Computed values

When ScNbB₄ (space group P6/mmm, No. 191) is calculated with r2SCAN meta-GGA, the single-crystal elastic constant C33 is 434.7 GPa, the single-crystal elastic constant C44 is 247.2 GPa, the νH is 0.122, the longitudinal sound velocity vl (polycrystalline) is 10.41 km s⁻¹, the polycrystalline shear wave velocity is 6.830 km s⁻¹ and the ΘD (elastic) is 1051 K.
When TaMo₃S₈ (space group P-6m2, No. 187) is calculated with PBE+D3(BJ), the crystallographic density Dx is 5.693 g/cm^3, the average distance from each atom to its closest neighbor is 2.417 Å, the unit cell dimension a is 3.189 Å, the lattice parameter c is 24.02 Å and the ⟨d⟩ from the Mo site to its 6 NNs is 2.408 Å.
We ran DFT (PBEsol) on a freestanding sheet of GeZrBi₂Br₂ (on the lattice of HfZrBi2Br2) (remark: doubtful) and found that its density of states N(E) averaged over approximately EF ± 0.2 eV is 0.537 states/eV per atom.
We ran DFT (PBEsol) on a freestanding sheet of PdPtAsI and found that its unit cell dimension a is 3.949 Å, its average distance from each atom to its closest neighbor is 2.537 Å, its vertical height h between the lowest and highest atoms is 3.555 Å, its minimum distance from As to its nearest neighbors is 2.376 Å and its largest As–ligand distance in the first coordination shell is 2.376 Å.
We ran DFT (PBEsol) on AuNiSe2 (space group Amm2) (at 4.5 GPa) and found that its volume is 19.4 Å³/atom.
When anatase (titania) (started as C2/c) is calculated with revPBE (remark: doubtful: it includes the strain energy of another functional's geometry), the E_form is -2.89 eV per atom. In the lab, it shows a formation enthalpy of -939.7 kJ/mol (anatase, 298 K).
We ran WC on Zr₂Nb₄C₃N₃ (space group P3m1, No. 156) and found that its density of states N(E) averaged over approximately EF ± 0.4 eV is 0.299 states/eV per atom.
We ran GFN1-xTB (tight binding) on WMo3S8 (space group Imm2) (remark: doubtful) and found that its harmonic average of the effective mass of holes over crystal directions is 1.191 mₑ.
We ran DFT (PBE) on Ba₂ZrTaO₆ (space group P4/mmm, No. 123) (+2% uniaxial strain along [100]) and found that its lattice parameter c is 8.339 Å, its crystallographic density Dx is 7.242 g/cm^3, its average distance from each atom to its closest neighbor is 2.244 Å, its minimum distance from O to its nearest neighbors is 2.022 Å, its largest O–ligand distance in the first coordination shell is 2.147 Å and its average Poisson strain is -0.433 %.
When BaAu4S6 (space group R-3m) is calculated with DFT-LDA (remark: doubtful), the density of states N(E) averaged over approximately EF ± 0.4 eV is 0.608 states/eV per atom.
When Ta2Nb4C3 (space group C2/m) (C2/m order with 44% unlike pairs) is calculated with SevenNet-0 (machine-learned potential), the E_rel (reference: C2/m ordering, 50% unlike pairs) is 4.131 meV/atom.
When Sn₃S₅Se (space group P3m1, No. 156) is calculated with DFT-LDA, the VRH shear modulus G is 25.09 GPa, the Hill-averaged Young's modulus is 62.62 GPa, the single-crystal elastic constant C11 is 135.9 GPa, the single-crystal elastic constant C12 is 36.78 GPa and the single-crystal elastic constant C13 is 20.74 GPa.
We ran AM05 on MgGeN2 (space group R3m) and found that its VRH shear modulus G is 64.49 GPa, its Hill-averaged Young's modulus is 165.4 GPa, its single-crystal elastic constant C11 is 234.6 GPa, its single-crystal elastic constant C12 is 86.04 GPa, its single-crystal elastic constant C13 is 52.28 GPa and its single-crystal elastic constant C33 is 289.4 GPa.
When cubic gallium(III) antimonide is calculated with HSE06 hybrid DFT, the computed energy gap is 0.29 eV. In experiments on it, the band gap is 0.81 eV (zincblende, 4 K).
We ran HSE06 hybrid DFT on Fe₂SbTe (space group P-6m2, No. 187) (+0.8% uniaxial strain along [0001]) and found that its computed energy gap is 0.00 eV.
When Nb2W2Se7Te (space group P3m1) is calculated with PBE+D3(BJ), the E_form is -0.63 eV per atom.
We ran MACE-MPA-0+D3(BJ) (machine-learned potential) on manganese gallium oxide (space group Fd-3m, No. 227) (+1.5% uniaxial strain along [110]) and found that its E_strained − E_unstrained is 1.205 meV/atom and its uniaxial normal stress (compression negative) is 2.318 GPa.
When CoAuCu₂Sn₄ (space group P3m1, No. 156) (-3% uniaxial strain along [11-20]) is calculated with PET-OMat-S (machine-learned potential), the volume is 19.5 Å³/atom.
When CdCoO₃ (space group Pm-3m, No. 221) is calculated with LAK, the density of states N(E) averaged over approximately EF ± 0.4 eV is 0.582 states/eV per atom, the spin polarization near the Fermi level is -71.95 % and the largest on-site spin moment is 2.241 μ_B.
We ran DFT-LDA on chromium mononitride (space group I4/mmm, No. 139) (+0.75% shear strain between [110] and [001]) and found that its magnetic moment is 0.00 μ_B/atom.
We ran MACE-MPA-0 (machine-learned potential) on Li₄CoCuIn₂ (space group R3m, No. 160) and found that its VRH shear modulus G is 28.74 GPa, its Hill-averaged Young's modulus is 71.61 GPa, its single-crystal elastic constant C11 is 97.84 GPa, its single-crystal elastic constant C12 is 27.54 GPa, its single-crystal elastic constant C13 is 17.01 GPa and its single-crystal elastic constant C33 is 103.7 GPa.
When NbSi₄C₅ (space group P3m1, No. 156) is calculated with PET-MAD-S 1.6 (machine-learned potential), the bulk modulus B is 204 GPa.
We ran r2SCAN+D3(BJ) on WMo₃S₆Se₂ (space group Pm, No. 6) (-1% uniaxial strain along [010]) and found that its volume is 18.4 Å³/atom.
We ran DFT (PBEsol) on K2LuCuI6 (space group Fm-3m) and found that its harmonic average of the effective mass of holes over crystal directions is 0.578 mₑ.
When Mo4Se3Te5 (space group Pm) (-3% biaxial strain in the (001) plane) is calculated with PBE+D2 (remark: doubtful), the harmonic average of the effective mass of holes over crystal directions is 0.735 mₑ.
When tetragonal YNbO4 (space group I41/a) (at 5 GPa) is calculated with DFT (PBEsol), the computed Eg (direct) is 4.029 eV. Measurements on YNbO4 (C2/c) at ambient pressure find a band gap of 4.1 eV.
When zinc-blende AlAs (space group F-43m) is calculated with CHGNet 0.3.0 (machine-learned potential), the volume is 23.6 Å³/atom. Experiment gives it a volume of 22.67 Å³/atom (diffraction).
We ran DFT (PBEsol) on ThRh₂ (space group P6₃/mmc, No. 194) (at 4.5 GPa) and found that its wavenumber of the lowest-lying optical phonon at the Brillouin zone centre (negative if imaginary) is 66.94 cm-1.
We ran DFT (PBEsol) on CoFeNi2 (space group Pmmm) (remark: not the ground state) and found that its volume is 10.4 Å³/atom.
When K₃TaO₈ (space group I-42m, No. 121) (+1.5% biaxial strain in the (001) plane, other dimensions held) is calculated with r2SCAN+D3(BJ)-ATM, the conduction-band effective mass is 1.47 mₑ.
We ran PBE+D3(BJ) on In₅Ga₃Se₆S₂ (space group P3m1, No. 156) (-1.6% uniaxial strain along [0001]) and found that its volume is 26.5 Å³/atom.
When B2 ZrRu is calculated with PET-OMAD-S (machine-learned potential) (remark: without LO-TO splitting), the highest-frequency Γ mode without LO–TO splitting is 181 cm-1.